Calculated properties

[DFT (r2SCAN)] zincblende aluminum antimonide: volume per atom = 30 Å³ per atom; vs expt.: volume 28.86 Å³/atom (diffraction)
[DFT (PBEsol)] Rh6PdPt [Cmmm]: volume per atom = 14 Å³ per atom
[DFT (PBEsol)] ScRu2BP [No. 63]: volume per atom = 14 Å³ per atom
[DFT (PBEsol)] hexagonal nickel(II) sulfide, under biaxial strain of -0.75% in the (0001) plane: volume per atom = 13 Å³ per atom; vs expt.: unstrained NiS (P63/mmc): volume 13.71 Å³/atom (300 K, diffraction)
[r2SCAN+D3(BJ)] SnPt4S3Se7 [No. 156]: volume per atom = 21 Å³ per atom
[vdW-DF2] Si3CO8 [No. 5]: volume per atom = 15 Å³ per atom
[hybrid DFT (HSE06)] ZrNb3O6 [R-3]: volume per atom = 14 Å³ per atom
[DFT (r2SCAN)] Cd2SnS3 [C2/c]: volume per atom = 22 Å³ per atom
[HSE03] Pt3In [No. 139], uniaxial [110] strain of +1.6%: volume per atom = 16 Å³ per atom; vs expt.: unstrained Pt3In (Pm-3m): volume 15.86 Å³/atom (diffraction)
[HSEsol] Hf6WSi [No. 200]: volume per atom = 20 Å³ per atom
[PET-OMat-S (machine-learned potential)] diiron silicide (Fe2Si) [No. 164]: volume per atom = 11 Å³ per atom
[MACE-MPA-0 (machine-learned potential)] lithium chromium oxide (LiCrO2) [No. 12] (remark: doubtful): volume per atom = 9 Å³ per atom; vs expt.: LiCrO2 (R-3m): volume 8.76 Å³/atom (diffraction)
[MS0] Hf4MoCN4 [No. 107]: volume per atom = 11 Å³ per atom
[DFT (r2SCAN)] β-dimolybdenum nitride: volume per atom = 12 Å³ per atom; vs expt.: volume 11.76 Å³/atom (diffraction)
[r2SCAN+D3(BJ)] ordered Mo0.75W0.25Se2 [No. 187]: volume per atom = 21 Å³ per atom
[HISS] CaCu2O3 [No. 59], uniaxial [100] strain of +1.5%: volume per atom = 12 Å³ per atom
[hybrid DFT (HSE06)] PbMg4S3Se2 [No. 44]: volume per atom = 26 Å³ per atom
[DFT (r2SCAN)] ordered Sn0.5Si0.125Ge0.375 [No. 160]: volume per atom = 28 Å³ per atom
[hybrid DFT (HSE06)] rutile SnO2 [P42/mnm], +3% biaxial strain in the (100) plane: volume per atom = 12 Å³ per atom; vs expt.: unstrained SnO2 (P42/mnm): volume 11.91 Å³/atom (diffraction)
[SevenNet-0 (machine-learned potential)] TiNbCo2Si4 [No. 115]: volume per atom = 13 Å³ per atom
[hybrid DFT (HSE06)] Cs2NaInClF5 [I4mm]: volume per atom = 20 Å³ per atom
[DFT (r2SCAN)] AuRh7 [Fm-3m], +2.4% uniaxial strain along [110]: volume per atom = 14 Å³ per atom
[PET-OMat-S (machine-learned potential)] Fe4Co3MnB4 [No. 38]: volume per atom = 9 Å³ per atom
[DFT (r2SCAN)] AuIn2 [No. 225], uniaxial [111] strain of -1.5%: volume per atom = 24 Å³ per atom; vs expt.: unstrained AuIn2 (Fm-3m): volume 22.91 Å³/atom (diffraction)